Calculated properties

Experimentally, GeS2 (amorphous, glass) has an optical gap of 3.2 eV (approximate). At the DD-r²SCANH with spin-orbit coupling level, GeS2 (Cc) shows a theoretical band gap of 3.2 eV.
According to r²SCAN+U, monoclinic Sr₂BiFeO₆ (C2/m) has a shear modulus of 59 GPa and a Young's modulus of 156 GPa.
According to DFT (r2SCAN), Cu3GaO6 (P21/c) has an energy of formation of -0.9 eV/atom.
According to DFT (r2SCAN), orthorhombic BaWF₈ (Pna2₁) has an energy of formation of -3.3 eV/atom.
At the PBEsol+DMFT at 600 K with a fixed double counting level, hexagonal Ti₂Mn₃Fe (P6₃/mmc) (double counting: fixed, bands: pbesol, kelvin: 600) shows a magnetic ions' share of the states at the poorer edge of the gap by DMFT, taken as 0 if there is no gap or a wide band sets it of 0.00 %.
According to DFT (r2SCAN), monoclinic Fe₂Al₅Ge₃ (Cm) has a largest atomic moment of 1.83 μB, a magnetisation of 0.00 T and a size of the spin polarisation at Fermi level of 0.00 %.
When CuO (C2/c) is measured, the volume is 10.11 Å³/atom (diffraction). At the hybrid DFT (HSE06) level, monoclinic CuO shows a volume of 11 Å³/atom.
At the DFT (r2SCAN) level, monoclinic Ag₂Cu₃O₆ (C2/m) (remark: the magnetic order is undecided) shows a largest atomic moment of 0.18 μB, a magnetisation of 0.08 T, a size of the spin polarisation at Fermi level of 40 % and a lead of parallel spins over the best other order of 0.0 meV per magnetic atom.
According to r²SCAN+U, monoclinic Mg₄W₂O₉ (C2/c) has a shear modulus of 77 GPa and a Young's modulus of 198 GPa.
At the r²SCAN+U level, monoclinic La₂O₂(N₂)(NO₃)₂ (C2/m) shows a density of 3.71 g/cm³.
According to DFT (r2SCAN), monoclinic Fe₄ZrO₈ (C2) has a shear modulus of 67 GPa and a Young's modulus of 172 GPa.
At the DFT (r2SCAN) level, monoclinic La₃MoO₆ (P2₁/c) shows a density of 6.66 g/cm³, an energy above competing phases of 153 meV/atom and a cohesive energy of 6.59 eV/atom.
According to r²SCAN+U, CoFe3In3SnO12 (R3) has a largest atomic moment of 3.96 μB, a magnetisation of 0.10 T and a lead of parallel spins over the best other order of -118 meV per magnetic atom.
According to r²SCAN for the defects, against the other code's G0W0 band edges, trigonal MgScZrN₃ (P3m1) has a p-type doping limit above G0W0's valence-band top of 1.80 eV and a n-type doping limit below G0W0's conduction-band bottom of 0.20 eV.
According to DFT (r2SCAN), monoclinic SrTcO₃ (C2/m) has a net moment of 0.0 μB/atom.
At the r²SCAN+rVV10 level, trigonal Zn₃O₂S (P3) shows an energy of formation of -1.4 eV/atom.
As measured, SnO (P4/nmm) has a formation enthalpy of -68.4 kcal/mol (single crystal, 298 K). At the DFT (r2SCAN) level, alpha-SnO (non-spin-polarized) shows an energy of formation of -1.4 eV/atom.
At the r²SCAN+U level, monoclinic AgMnFeO₄ (P2/m) shows a bulk modulus of 91 GPa.
At the r²SCAN+U level, triclinic V₄O₅F₇ (P1) (remark: the magnetic order is undecided) shows a net moment of 0.2 μB/atom.
According to DFT (r2SCAN), a (21-30)-oriented wurtzite LiBr surface has a surface energy of 0.2 J/m2.
At the DFT (r2SCAN) level, Ir2MnGa (R-3m) shows a shear modulus of 105 GPa and a Young's modulus of 271 GPa.
According to r²SCAN+U, Cs6Fe9O16 (R32) has a density of 4.63 g/cm³ and an energy above competing phases of 17 meV/atom.
At the DFT (r2SCAN) level, a (100)-oriented orthorhombic HfFe₂Si₂ surface (Pbcm) shows a surface energy of 2.1 J/m2.
At the hybrid DFT (HSE06) level, hexagonal Y₃NiBSe₇ (P6₃) shows a theoretical least direct gap of 2.22 eV.